First-principles data

With revPBE, we obtain for rock-salt MgSe in Fm-3m a Poisson's ratio (Hill average) of 0.221, a longitudinal speed of sound in a polycrystal of 5.228 km/s, a transverse speed of sound in a polycrystal of 3.127 km/s and an elastic Debye temperature of 371.3 K.
With DFT (PBEsol), we obtain for antifluorite Li2Se in Fm-3m a Poisson's ratio (Hill average) of 0.196, a longitudinal speed of sound in a polycrystal of 4.923 km/s, a transverse speed of sound in a polycrystal of 3.028 km/s and an elastic Debye temperature of 383.0 K.
With DFT (PBEsol), we obtain for K2PtCl6-type Rb₂WCl₆ a Poisson's ratio (Hill average) of 0.278, a longitudinal speed of sound in a polycrystal of 2.524 km/s, a transverse speed of sound in a polycrystal of 1.400 km/s and an elastic Debye temperature of 155.7 K.
With DFT (PBEsol), we obtain for HfOs in Pm-3m a Poisson's ratio (Hill average) of 0.280, a longitudinal speed of sound in a polycrystal of 4.754 km/s, a transverse speed of sound in a polycrystal of 2.629 km/s, an elastic Debye temperature of 341.3 K and a mean Fermi velocity of 8.226 10⁵ m/s.
With DFT (PBEsol), we obtain for AlSb in F4̄3m, no. 216 a Poisson's ratio (Hill average) of 0.271, a Vickers hardness (empirical estimate) of 4.406 GPa, a longitudinal speed of sound in a polycrystal of 4.681 km/s, a transverse speed of sound in a polycrystal of 2.626 km/s and an elastic Debye temperature of 282.6 K. Experiment gives it a Poisson's ratio of 0.33 (zincblende), a Knoop hardness of 4 GPa, a longitudinal speed of sound of 4.85 km/s (298 K), a transverse speed of sound of 2.84 km/s and a Debye temperature of 292 K (zincblende, 300 K).
With DFT (PBEsol), we obtain for rocksalt ZrN a Poisson's ratio (Hill average) of 0.254, a longitudinal speed of sound in a polycrystal of 8.075 km/s, a transverse speed of sound in a polycrystal of 4.638 km/s and an elastic Debye temperature of 673.4 K. In the lab, ZrN (Fm-3m) shows a Poisson's ratio of 0.25 and a Debye temperature of 515 K (B1, calorimetric, computed per mole of metal atoms, not per mole of all atoms, low-temperature specific heat).
Calculations on MgO in Fm-3m with DFT (PBEsol) yield a Poisson's ratio (Hill average) of 0.187, a longitudinal speed of sound in a polycrystal of 9.608 km/s, a transverse speed of sound in a polycrystal of 5.963 km/s and an elastic Debye temperature of 929.8 K. In the lab, it shows a Poisson's ratio of 0.18 (rock salt, 293 K), a longitudinal speed of sound of 9.5 km/s (298 K), a transverse speed of sound of 6.04 km/s (isotropic average) and a Debye temperature of 946 K (periclase, single crystal).
With DFT (PBEsol), we obtain for zincblende InP (under uniaxial strain of +1.5% in the [001] direction) a Poisson's ratio (Hill average) of 0.289, a longitudinal speed of sound in a polycrystal of 4.779 km/s, a transverse speed of sound in a polycrystal of 2.602 km/s and an elastic Debye temperature of 293.8 K. In the lab, InP (zincblende, F-43m) shows a Poisson's ratio of 0.369 (single crystal, 300 K, stress and transverse strain within {111} plane, from measured elastic constants, ultrasonic wave velocities). In the lab, unstrained InP (F-43m) shows a longitudinal speed of sound of 5.16 km/s, a transverse speed of sound of 3.1 km/s and a Debye temperature of 425 K.
With DFT (PBE), we obtain for cubic BAs in F4̄3m, no. 216 (under 9 GPa pressure) a Poisson's ratio (Hill average) of 0.180, a longitudinal speed of sound in a polycrystal of 8.040 km/s, a transverse speed of sound in a polycrystal of 5.021 km/s and an elastic Debye temperature of 697.7 K. In experiments on BAs (cubic, F-43m) at ambient pressure, the Poisson's ratio is 0.22. In experiments on BAs (zincblende, F-43m) at ambient pressure, the Debye temperature is 800 K.
Calculations on zinc-blende ZnS in F-43m (at 10 GPa) with DFT (LDA) yield a Poisson's ratio (Hill average) of 0.379, a longitudinal speed of sound in a polycrystal of 6.051 km/s, a transverse speed of sound in a polycrystal of 2.668 km/s and an elastic Debye temperature of 349.5 K. As measured, ZnS (F-43m) at ambient pressure has a Poisson's ratio of 0.32 (polycrystal, 293 K, multispectral grade). As measured, ZnS (sphalerite, F-43m) at ambient pressure has a longitudinal speed of sound of 5.36 km/s and a transverse speed of sound of 2.56 km/s. As measured, ZnS (zinc blende, F-43m) at ambient pressure has a Debye temperature of 329 K (from elastic constants).
With DFT (PBEsol), we obtain for antifluorite Li₂S in Fm3̄m, no. 225 a Poisson's ratio (Hill average) of 0.187, a longitudinal speed of sound in a polycrystal of 7.202 km/s, a transverse speed of sound in a polycrystal of 4.468 km/s and an elastic Debye temperature of 593.8 K.
Calculations on L12 ScGa₃ with DFT (PBEsol) yield a Poisson's ratio (Hill average) of 0.277, a longitudinal speed of sound in a polycrystal of 4.749 km/s, a transverse speed of sound in a polycrystal of 2.636 km/s and an elastic Debye temperature of 342.7 K.
Calculations on NiAsSe in P2₁3, no. 198 with DFT (PBEsol) yield a Poisson's ratio (Hill average) of 0.277, a longitudinal speed of sound in a polycrystal of 5.292 km/s, a transverse speed of sound in a polycrystal of 2.938 km/s and an elastic Debye temperature of 385.9 K.
Calculations on B1 RbCl with DFT (PBEsol) yield a Poisson's ratio (Hill average) of 0.284, a longitudinal speed of sound in a polycrystal of 3.124 km/s, a transverse speed of sound in a polycrystal of 1.716 km/s and an elastic Debye temperature of 174.1 K. In the lab, RbCl (Fm-3m) shows a Poisson's ratio of 0.268 (298.15 K), a longitudinal speed of sound of 3.08 km/s (298 K), a transverse speed of sound of 1.66 km/s (at 298 K) and a Debye temperature of 169 K (NaCl structure, 298 K, from elastic constants, from room-temperature elastic constants).
Calculations on zincblende HgS with PET-OMAD-S (machine-learned potential) yield a Poisson's ratio (Hill average) of 0.390, a longitudinal speed of sound in a polycrystal of 3.175 km/s, a transverse speed of sound in a polycrystal of 1.348 km/s and an elastic Debye temperature of 154.4 K. When HgS (cinnabar, P3121) is measured, the longitudinal speed of sound is 2.4 km/s and the transverse speed of sound is 1.27 km/s. When HgS (phase not stated) is measured, the Debye temperature is 152 K (calorimetric, extrapolated to 0 K).
Calculations on zincblende ZnSe in F4̄3m, no. 216 (under 1 GPa pressure) with DFT (PBE) yield a Poisson's ratio (Hill average) of 0.307, a longitudinal speed of sound in a polycrystal of 4.342 km/s, a transverse speed of sound in a polycrystal of 2.292 km/s and an elastic Debye temperature of 267.5 K. When ZnSe (F-43m) at ambient pressure is measured, the Poisson's ratio is 0.28 (polycrystal, CVD), the longitudinal speed of sound is 4.37 km/s, the transverse speed of sound is 2.46 km/s and the Debye temperature is 270 K (calorimetric, T to 0 limit, from fit to heat capacity data).
With PET-OMAD-S (machine-learned potential), we obtain for rock-salt NaBr in Fm-3m a Poisson's ratio (Hill average) of 0.252, a longitudinal speed of sound in a polycrystal of 3.369 km/s, a transverse speed of sound in a polycrystal of 1.940 km/s and an elastic Debye temperature of 216.2 K. Experimentally, it has a Poisson's ratio of 0.27 (single crystal, 300 K, isotropic average of handbook single-crystal elastic constants), a longitudinal speed of sound of 3.33 km/s (NaCl structure, polycrystal, derived from elastic constants and density, VRH average), a transverse speed of sound of 1.912 km/s (rock salt, 300 K, Hill average of single-crystal elastic constants, ultrasonic pulse) and a Debye temperature of 225 K (cubic, single crystal).
Calculations on CsCl-type CsBr in Pm3̄m, no. 221 with DFT (PBE) yield a Poisson's ratio (Hill average) of 0.272, a longitudinal speed of sound in a polycrystal of 2.244 km/s, a transverse speed of sound in a polycrystal of 1.256 km/s and an elastic Debye temperature of 119.6 K. When it is measured, the Poisson's ratio is 0.263 (298 K, adiabatic, Hill average of single-crystal elastic constants, ultrasonic), the longitudinal speed of sound is 2.478 km/s (CsCl type, single crystal, 298 K, Hill average of single-crystal constants, ultrasonic pulse), the transverse speed of sound is 1.413 km/s (CsCl type, single crystal, 286 K, Hill average of single-crystal constants, ultrasonic pulse) and the Debye temperature is 149.5 K (CsCl structure, from elastic constants, near 0 K).
With DFT (PBE), we obtain for antifluorite Rb₂Te a Poisson's ratio (Hill average) of 0.292, a longitudinal speed of sound in a polycrystal of 2.452 km/s, a transverse speed of sound in a polycrystal of 1.329 km/s and an elastic Debye temperature of 117.5 K.
Calculations on ZrPtSi in F-43m with DFT (LDA) yield a Poisson's ratio (Hill average) of 0.327, a longitudinal speed of sound in a polycrystal of 5.320 km/s, a transverse speed of sound in a polycrystal of 2.701 km/s and an elastic Debye temperature of 341.2 K.
Calculations on KF in Fm-3m with DFT (PBE) yield a Poisson's ratio (Hill average) of 0.262, a longitudinal speed of sound in a polycrystal of 4.628 km/s, a transverse speed of sound in a polycrystal of 2.630 km/s and an elastic Debye temperature of 321.1 K. Measurements on it find a Poisson's ratio of 0.274 (298 K), a longitudinal speed of sound of 4.63 km/s (rock salt, polycrystal), a transverse speed of sound of 2.609 km/s (rock salt, 298 K, Hill average of single-crystal constants, ultrasonic pulse) and a Debye temperature of 336 K (measured at about half the Debye temperature).
Calculations on rock-salt PbSe in Fm-3m with DFT (PBEsol) yield a Poisson's ratio (Hill average) of 0.263, a longitudinal speed of sound in a polycrystal of 3.358 km/s, a transverse speed of sound in a polycrystal of 1.904 km/s and an elastic Debye temperature of 206.6 K. When it is measured, the Poisson's ratio is 0.28, the longitudinal speed of sound is 3220 m/s (NaCl type), the transverse speed of sound is 1750 m/s (300 K, ultrasonic pulse-echo) and the Debye temperature is 156 K (0 K).
With DFT (PBEsol), we obtain for rocksalt SrSe a Poisson's ratio (Hill average) of 0.235, a longitudinal speed of sound in a polycrystal of 4.264 km/s, a transverse speed of sound in a polycrystal of 2.510 km/s and an elastic Debye temperature of 266.9 K.
Calculations on BN in F-43m (+0.5% biaxial strain in the (111) plane) with DFT (PBEsol) yield a Poisson's ratio (Hill average) of 0.117, a longitudinal speed of sound in a polycrystal of 15.94 km/s, a transverse speed of sound in a polycrystal of 10.50 km/s and an elastic Debye temperature of 1892 K. When BN (cubic, F-43m) is measured, the Poisson's ratio is 0.121 (298 K, isotropic aggregate average from single-crystal elastic constants). When unstrained BN (cubic, F-43m) is measured, the longitudinal speed of sound is 16365 m/s (polycrystal, sintered single-phase compact). When unstrained BN (cubic, zinc blende, F-43m) is measured, the Debye temperature is 1730 K. When unstrained BN (zinc blende, F-43m) is measured, the transverse speed of sound is 11200 m/s (orientational average, inelastic X-ray scattering).